{"compound": "wurtzite GaP", "system": "under biaxial strain of +0.75% in the (0001) plane", "expt.": "unstrained GaP (F-43m): refractive index 3.0379 (at 2000 nm, minimum deviation in a prism); unstrained GaP (zincblende, F-43m): electronic permittivity 8.9", "method": "r2SCAN", "lowest zone-center optical phonon frequency (negative if imaginary) [cm^-1]": 81.95, "mean clamped-ion dielectric constant": 9.240, "directionally averaged long-wavelength refractive index": 3.040}
{"compound": "Cu2GeO4", "space_group": "I-42m", "method": "SevenNet-l3i5 (machine-learned potential)", "remark": "doubtful: it relaxed to a cell whose proportions differ from the given one's by over 8%", "lowest zone-center optical phonon frequency (negative if imaginary) [cm^-1]": 62.04}
{"compound": "C", "space_group": "R-3", "method": "GFN1-xTB (tight binding)", "lowest zone-center optical phonon frequency (negative if imaginary) [cm^-1]": 755.2}
{"compound": "TaHfN", "space_group": "P4/nmm", "method": "PBE", "lowest zone-center optical phonon frequency (negative if imaginary) [cm^-1]": 80.28}
{"compound": "TiCoCuPt", "space_group": "P4mm", "method": "PET-OMat-S (machine-learned potential)", "lowest zone-center optical phonon frequency (negative if imaginary) [cm^-1]": 121.9}
{"compound": "Sn3SeTe2", "space_group": "P-3m1", "system": "under biaxial strain of +1.2% in the (0001) plane", "method": "PBEsol", "lowest zone-center optical phonon frequency (negative if imaginary) [cm^-1]": 11.35}
{"compound": "Cu2O", "space_group": "Pn-3m", "system": "under biaxial strain of -0.75% in the (001) plane", "method": "PET-OMat-S (machine-learned potential)", "lowest zone-center optical phonon frequency (negative if imaginary) [cm^-1]": 46.84}
{"compound": "NbMoN2", "space_group": "P-3m1", "method": "SevenNet-l3i5 (machine-learned potential)", "lowest zone-center optical phonon frequency (negative if imaginary) [cm^-1]": 61.50}
{"compound": "cubic perovskite CsCdF3", "space_group": "Pm-3m", "system": "-2% biaxial strain in the (001) plane", "method": "PBEsol", "lowest zone-center optical phonon frequency (negative if imaginary) [cm^-1]": 81.13}
{"compound": "Sr2PdO3", "space_group": "Immm", "system": "under biaxial strain of -0.75% in the (100) plane", "method": "r2SCAN", "lowest zone-center optical phonon frequency (negative if imaginary) [cm^-1]": -106.6}
{"compound": "SnGe", "space_group": "P63mc", "system": "uniaxial strain ε = -1.6% along [11-20]", "method": "PET-OMat-S (machine-learned potential)", "lowest zone-center optical phonon frequency (negative if imaginary) [cm^-1]": 33.54}
{"compound": "MoPb2", "space_group": "P6222", "method": "PBE", "lowest zone-center optical phonon frequency (negative if imaginary) [cm^-1]": 44.08}